Calculated properties

BLYP predicts that the monoclinic Al1 As3 In2 (1 0 0) surface (C2) (film thickness 18.9 Å) has an E_vac − E_CBM of 3.9 eV.

LDA predicts that hexagonal Ge1 Ni3 Te2 (P6_3/mmc) has a lowest zone-center optical phonon frequency (negative if imaginary) of 24.12 cm-1.

PBEsol gives the tetragonal B2 C1 Rh2 Y1 (1 0 0) surface (I4/mmm) (film thickness 9.4 Å) a surface energy of 2.1 J/m^2.

WC predicts that O_F (4-fold site) in tetragonal F6 K1 Mn1 Rb2 (I4/m) (1-in-18 replacement) has a net spin magnetic moment per cell of 11 μ_B and a largest single-site spin moment (m_max) of 3.618 μ_B.

HISS gives the rhombohedral Ni1 Pt2 Si4 (11-20) surface (R-3m) (film thickness 7.5 Å) a computed E_gap of 0.0 eV.

PBEsol gives triclinic Ba3 Ga2 In2 O10 Sr1 (P1) a volumetric mass density of 6.186 g/cm3, a mean NN distance of 2.101 angstrom, a cell parameter a of 5.870 angstrom, a unit-cell edge length b of 6.097 angstrom, a cell length c of 8.778 angstrom and an average distance from Ba to its 9 nearest neighbors of 2.874 angstrom.

PBEsol predicts that Co substituting for Rh in Rh2Pt9Au (P4/mmm) (1 in 4) has a density of states within about 0.4 eV of the Fermi energy of 1.449 states/eV per atom, a degree of spin polarisation around EF of -6.82 %, a net spin magnetic moment per cell of 2.675 μ_B and a largest single-site spin moment (m_max) of 2.040 μ_B.

In experiments on MgYCo4 (F-43m), the ordered moment is 1 μB (for Co, spontaneous magnetization per Co atom). PBEsol gives MgYCo4 (F-43m) a density of states within about 0.4 eV of the Fermi energy of 1.156 states/eV per atom, a degree of spin polarisation around EF of -59.39 % and a largest single-site spin moment (m_max) of 1.298 μ_B.

r2SCAN gives the (101) surface of NbAu2Zn3 (P4/mmm) (8.3 Å film) (remark: doubtful) a density of states within about 0.2 eV of the Fermi energy of 0.468 states/eV per atom.

r2SCAN gives Pb substituting for Ga in LaYPd5Ga2 (P4/mmm) (1 in 8) a density of states within about 0.4 eV of the Fermi energy of 0.458 states/eV per atom.

r2SCAN gives BaCa7Pb16 (Pm) a density of states within about 0.4 eV of the Fermi energy of 0.422 states/eV per atom.

rev-vdW-DF2 predicts that monoclinic Ge3 Si1 Sn3 (Cm) has a density of states within about 0.4 eV of the Fermi energy of 0.081 states/eV per atom.

PBEsol predicts that As_S (next to 1 Mn and 2 Ni) in a sheet of Mn1 Ni1 S4 (1-in-24 replacement) (remark: doubtful: the moment doesn't fit the electron count, so bands are partly filled on this k-mesh) has a density of states within about 0.4 eV of the Fermi energy of 0.382 states/eV per atom, a degree of spin polarisation around EF of -15.39 %, a net spin magnetic moment per cell of 15.83 μ_B and a largest single-site spin moment (m_max) of 2.581 μ_B.

PBEsol gives monoclinic B4 Ba2 Pd5 (C2/m) a density of states within about 0.4 eV of the Fermi energy of 0.287 states/eV per atom.

r2SCAN predicts that monoclinic As2 Ga6 N1 P2 Sb1 (Pm) has a formation enthalpy of -0.3 eV/atom.

LDA+U gives NiTaO4 (I41md) a net magnetic moment μ of 0.2 μ_B/atom.